compound  symmetry  case  method  remark  result  measured
Ti2WGa2  P4/mbm  -  TM  -  formation energy -0.39 eV/atom  -
Ti5Ge2Sb  I4/mcm, tetragonal  -  HSE06  -  DOS within ~0.4 eV of EF 0.694 states/eV per atom  -
W2OF8  C2/m, monoclinic  Nb on the W site, 1 out of 6  r2SCAN-L  doubtful: it includes the strain energy of another functional's geometry  substitution energy -3.22 eV  -
ZnCuLaMg  F-43m, cubic  -  PET-MAD-S 1.6 (machine-learned potential)  -  incompressibility 54 GPa  -
PtRu6Nb5  C2/m, monoclinic  Zr on the Nb site (site 3 of 3), 1 out of 10  HSE06  doubtful: the cells may differ in a second way, such as a distortion that only some of them made, so their differences needn't come from the stated change  substitution energy -0.80 eV  -
NbB2  P63/mmc, hexagonal  -  r²SCAN  -  volume 9.9 A^3/atom  -
Ga-III(100) surface  -  11.2 Å thick layer  r²SCAN  -  surface formation energy 0.52 J m-2  Ga (Cmce): mean surface energy = 0.77 J/m² (293 K)
Hg2MgTe3  Cmc21, orthorhombic  -  r²SCAN  -  harmonic mean of the directional hole effective masses 0.195 m_0  -
MoCu2Te4  I-4, tetragonal  neutral Cu monovacancy, 35 atoms per supercell, pure elements as reference  r²SCAN  doubtful: it includes the strain energy of another functional's geometry  ΔEf 0.99 eV  -
Pt4Au5  I4/mmm  neutral Au vacancy (next to 6 Au and 6 Pt), 27-atom cell, Pt-rich  r2SCAN+rVV10+SOC  doubtful: it includes the strain energy of another functional's geometry  ΔEf 1.38 eV  -
ZrSe2  P63mc, hexagonal  2D sheet, 3 ML  LDA  doubtful  valence band maximum below the vacuum level 5.66 eV  ZrSe2 (P-3m1): ionisation energy = 6.12 eV (single crystal, (001) face, photoemission)
Sn8Ge7Si  P1  Al substituting for Sn (site 3 of 8), 1 in 16  GGA-PBEsol  -  DOS within ~0.4 eV of EF 0.146 states/eV per atom  -
AgHfGe2(100) surface  P4/nmm, tetragonal  3.8 Å thick layer  HSE06  -  vacuum work function 4.56 eV  -
hexagonal BiK3(0001) surface  P63/mmc, hexagonal  5.4 Å thick layer  LDA  -  electron affinity (EA) 1.34 eV  -
Zr3B4(010) surface  Immm, orthorhombic  8.8 Å thick layer  r²SCAN  -  average nearest-neighbour interatomic distance 2.110 Å; vertical distance between the film's topmost and bottommost nuclei 7.082 Å; minimum nearest-neighbour distance 1.820 Å  -
Li2CsSb  Pmmn, orthorhombic  -  r2SCAN-L  -  conduction-band effective mass 0.28 m_0  -
Zr2PtGa2  P4/mbm  neutral H interstitial, 30-atom cell, from the pure elements  PET-OMAD-S (machine-learned potential)  -  ΔEf -0.55 eV  -
V4CrIr5  P4/mmm  -  PET-OMat-S (machine-learned potential)  -  wavenumber of the lowest-lying optical phonon at the Brillouin zone centre (negative if imaginary) 50.56 1/cm  -
Na2Pb25Se27  I4mm  middle pair  CHGNet 0.3.0 (machine-learned potential)  -  E_int of the pair (< 0 for attraction) 0.069 eV  -
V3KRb2Cl18  Imm2, orthorhombic  -  r²SCAN  doubtful  harmonic mean of the directional hole effective masses 1.647 m_0  -
Nb2WMo3  Cmmm  (010) surface, 20.2 Å film  vdW-DF3-opt2  doubtful  DOS within ~0.2 eV of EF 0.621 states/eV per atom  -
HfBaAs2  P63/mmc, hexagonal  neutral Hf interstitial, 32 atoms per supercell, pure elements as reference  MACE-MPA-0 (machine-learned potential)  -  ΔEf 1.45 eV  -
Cd7ZnS5Se3  P3m1  neutral Cd vacancy (site 3 of 7), 48-atom cell  HSE06  doubtful: the moment doesn't fit the electron count, so bands are partly filled on this k-mesh  computed widest gap in the density of states around EF 1.363 eV; computed HOMO-LUMO energy gap ΔEHL 0.000 eV; total spin magnetic moment of the cell 1 μ_B; maximum atom-resolved spin moment 0.420 μ_B  -
Pt4Sc5Mg  P4/mmm, tetragonal  -  PET-MAD-S 1.6 (machine-learned potential)  -  volume 18.6 A^3/atom  -
NbV2S6  P-31m  -  r2SCAN+D3(BJ)  -  DOS within ~0.4 eV of EF 0.515 states/eV per atom; electron spin polarization in an energy window around EF 71.30 %; maximum atom-resolved spin moment 1.353 μ_B  -
TaVB3  Cmcm  -  GGA-PBEsol  -  formation energy -0.82 eV/atom  -
Y2SnC  R-3m  neutral C vacancy, 28-atom cell, from the pure elements  MACE-MPA-0 (machine-learned potential)  -  ΔEf 1.03 eV  -
Ba3Ir4Ge4  I-42m  Ru substituting for Ir, 1 in 12  LDA  -  DOS within ~0.4 eV of EF 0.560 states/eV per atom  -
Ta2NbAl9  I4/mmm  Fe substituting for Al (site 4 of 4), 1 in 36  GGA-PBEsol  -  substitution energy 1.28 eV  -
Al2CuSr  R-3m, rhombohedral  -  PBEsol+SOC  -  DOS within ~0.4 eV of EF 0.585 states/eV per atom  -
GaAl3PAs3  P3m1  Sb substituting for P, 1 in 4  r²SCAN  -  a 4.000 Å; unit-cell parameter c 13.15 Å; mean dopant-site bond length (CN = 4) 2.593 Å; relative change in volume per atom 2.342 %  -
MoIr  P4/mmm  (110) surface, 7.7 Å film  r2SCAN+SOC  -  DOS within ~0.2 eV of EF 0.940 states/eV per atom  -